Computed values

Zn$_3$TeO$_6$ (space group R$\bar{3}$, no. 148) was studied in r2SCAN, where its V/N equals 11 Å^3/atom. In the lab, Zn3TeO6 (C2/c) shows a volume of 11.32 Å³/atom (293 K, diffraction).